Simulation summary

## SnGe2Si5 in P3m1, -0.8% biaxial strain in the (0001) plane
revTPSS results
V/N: 21.6 Å³/atom

## lead titanium tin oxide (PbTi2SnO6) in P4mm, tetragonal
MACE-MPA-0 (machine-learned potential) results
remark: doubtful: it relaxed to a cell whose proportions differ from the given one's by over 8%
heat of formation: -2.48 eV/atom

## GeBi2Te4, ultrathin sheet
GGA-PBE results
computed direct gap Eg,dir: 0.601 eV

## CuSe in Cmcm
PBE+D3(BJ) results
V/N: 19.1 Å³/atom
measured: CuSe (P63/mmc): volume = 19.31 Å³/atom (diffraction)

## potassium scandium copper iodide (K2ScCuI6) in Fm-3m, cubic
GGA-PBE results
remark: doubtful: it includes the strain energy of another functional's geometry
heat of formation: -1.22 eV/atom

## Rb6ClBr5 in C2/m, monoclinic, (100) biaxial strain, ε = +0.5%
GGA-PBEsol results
remark: doubtful
hole eff. mass (directional harmonic avg.): 1.105 m0

## Mg2GeSiO6 in R3, rhombohedral
GGA-PBEsol results
hole eff. mass (directional harmonic avg.): 2.250 m0

## Mg4As2Te in P-6m2, hexagonal
GGA-PBEsol results
heat of formation: -0.42 eV/atom